Simulation summary

Mn2Ni4AlGe [P4/mmm, tetragonal] was studied in r2SCAN meta-GGA, where its magnetic moment per atom equals 1.13 μB per atom.

Within the RPA on formation and cohesion (on PBE's orbitals), ScZrN2 [P4/mmm, tetragonal] is found to have a RPA cohesive energy of 6.77 eV/atom and a RPA formation energy of -1.98 eV/atom.

Within r2SCAN meta-GGA, TlFe2S3 [P21/m, monoclinic] is found to have a calculated density of 4.94 g cm⁻³ and an energy above the convex hull of competing phases of -21 meV per atom. In the lab, TlFe2S3 (picotpaulite) shows a density of 5.2 g/cm³ (calculated from X-ray cell).

Within r2SCAN meta-GGA, YFe2GeSi [I4mm, tetragonal] is found to have a calculated density of 6.20 g cm⁻³, an energy above the convex hull of competing phases of 2 meV per atom, a cohesive energy of 4.93 eV/atom and a density of states at the Fermi level of 0.27 per eV per atom.

Within PBEsol, from the elastic constants, Zr3Be5Zn [P-62m] is found to have a longitudinal sound velocity vl (polycrystalline average) of 6.93 km/s, a transverse elastic wave velocity vt of the polycrystalline material of 4.23 km/s and a Debye temperature (TD) derived from the elastic tensor of 576 K.

Within r2SCAN meta-GGA, La3NSe3 [Pnma] is found to have an E_f of -2.23 eV/atom.

Within DFT (PBE), SnF4 [C2/c] is found to have a calculated density of 2.68 g cm⁻³, an energy above the convex hull of competing phases of 28 meV per atom and a cohesive energy of 3.89 eV/atom. In experiments on SnF4 (I4/mmm), the cohesive energy is 3.69 eV per atom (heats of formation). In experiments on SnF4 (tetragonal, I4/mmm), the density is 4.78 g/cm³.

VB2 (vanadium diboride) [P63/mmc, hexagonal] was studied in r2SCAN meta-GGA, where its G equals 244.3 GPa and its Young's modulus (Y) equals 565 GPa. Experiment gives VB2 (P6/mmm) a Young's modulus of 510 GPa.

Tl2HfF6 [P-3m1, trigonal] was studied in r2SCAN meta-GGA, where its volume equals 17.2 Å³ per atom.

double perovskite strontium aluminum tantalate [Fm-3m, cubic] was studied in r2SCAN meta-GGA, where its calculated minimum direct energy gap equals 4.19 eV.

Within HSE06 hybrid DFT, NaAg2BiF6 [P21/c, monoclinic] is found to have a calculated bandgap of 5.13 eV.

LaCoH3 [Cmcm, orthorhombic] was studied in DFT (PBEsol), where its volume equals 10.6 Å³ per atom.

Within DFT (PBE), CaAgSb [Pnma, orthorhombic] is found to have a calculated bandgap of 0.00 eV.

Mn2Rh2B [P4/mmm, tetragonal] was studied in r2SCAN meta-GGA, where its volume equals 13.3 Å³ per atom.

Pt4Si3P2S3 [R3, rhombohedral] was studied in r2SCAN meta-GGA, where its electronic part of the relative permittivity at the r²SCAN level equals 14.59.

La2CrO6 [C2/c, monoclinic] was studied in r2SCAN meta-GGA, where its volume equals 14.2 Å³ per atom. As measured, it has a volume of 14.26 Å³/atom (diffraction).

Cs4Sb2Br3Cl9 [Cmm2] was studied in HSEsol, where its volume equals 32.8 Å³ per atom.

MnZnGe2As4 [P2221, orthorhombic] was studied in r2SCAN meta-GGA, where its calculated density equals 5.10 g cm⁻³, its energy above the convex hull of competing phases equals 37 meV per atom and its cohesive energy equals 3.20 eV/atom.

NaLiAuBi [Pmmn, orthorhombic] was studied in HSE06 hybrid DFT, where its calculated bandgap equals 0.15 eV.

Within r2SCAN meta-GGA, Tl3ScF6 [C2/m, monoclinic] (non-spin-polarized) is found to have a calculated density of 6.78 g cm⁻³ and a cohesive energy of 4.42 eV/atom.

BTeOF7 [P-1, triclinic] was studied in r2SCAN+D4, where its magnetic moment per atom equals 0.00 μB per atom.

Within DFT (PBE), half-Heusler ErNiSb [F-43m, cubic] is found to have a calculated density of 9.17 g cm⁻³ and an energy above the convex hull of competing phases of -139 meV per atom.

Within r2SCAN+U, BiFeO3 (BFO) [P41, tetragonal] is found to have a calculated minimum direct energy gap of 2.71 eV.

LiCoCrF6 [P42nm, tetragonal] was studied in r2SCAN meta-GGA, where its calculated minimum direct energy gap equals 1.95 eV.

CuSc3SiS7 [P63] was studied in r2SCANh, where its E_f equals -1.55 eV/atom.

Within r2SCAN meta-GGA, CsPb3O6 [P-31m, trigonal] is found to have an E_f of -1.08 eV/atom.

Within r2SCAN meta-GGA, LaMnSiF [P4/nmm, tetragonal] is found to have a volume of 18.3 Å³ per atom.

Within r2SCAN meta-GGA, Rb3Fe2S4 [P21/m, monoclinic] is found to have a maximum local moment m_max of 3.40 μ_B, a spontaneous magnetization of 0.00 T and an energy of the lowest non-ferromagnetic order relative to the ferromagnetic state of -156 meV per magnetic atom.

Within r2SCAN+U+rVV10, MoCl4 [P2/c] is found to have a calculated minimum direct energy gap of 0.96 eV.

Within r2SCAN+U, LiFeAsO4 (lithium iron arsenate) [Pc, monoclinic] is found to have a volume of 13.4 Å³ per atom.

Within r2SCAN meta-GGA, Li4Ta2O7 [I4/mmm, tetragonal] is found to have an E_f of -2.73 eV/atom.

SiHCl3 [Pnma, orthorhombic] was studied in r2SCAN+D4, where its magnetic moment per atom equals 0.00 μB per atom.